First-principles data

compound & space group & system & measured & method & volume [Å³/atom] \\
\hline
L10 GaMn & P4/mmm, No. 123 & (001)-plane biaxial strain: +1.5% & - & MACE-MPA-0 (machine-learned potential) & 14.0 \\
8H-SiC & P63mc & +2% biaxial strain in the (0001) plane & unstrained SiC (8-layer polytype, P63mc): volume = 10.34 Å³/atom (diffraction) & PET-MAD-S 1.6 (machine-learned potential) & 10.7 \\
Cd₂SSe & P4̄m2, No. 115 & (110)-plane biaxial strain: -1.5% & - & DFT-PBE & 27.6 \\
TiHfSbP & P3̄m1, No. 164 & P3m1 ordering, 10% unlike pairs & - & DFT-PBE & 19.4 \\
gallium aluminum nitride GaAl₃N₄ & P3m1, No. 156 & - & - & WC & 10.8 \\
Nb₂Li₂O₃Te₃ & R3, No. 146 & - & - & SevenNet-l3i5 (machine-learned potential) & 19.4 \\
orthorhombic tridymite (silica) & C222₁, No. 20 & - & volume = 15.08 Å³/atom (diffraction) & DFT-PBE & 15.7 \\
Ti-Ta-Al compound TiTaAl₂ & Pmmm, No. 47 & pressure: 3 GPa & - & DFT-PBEsol & 15.7 \\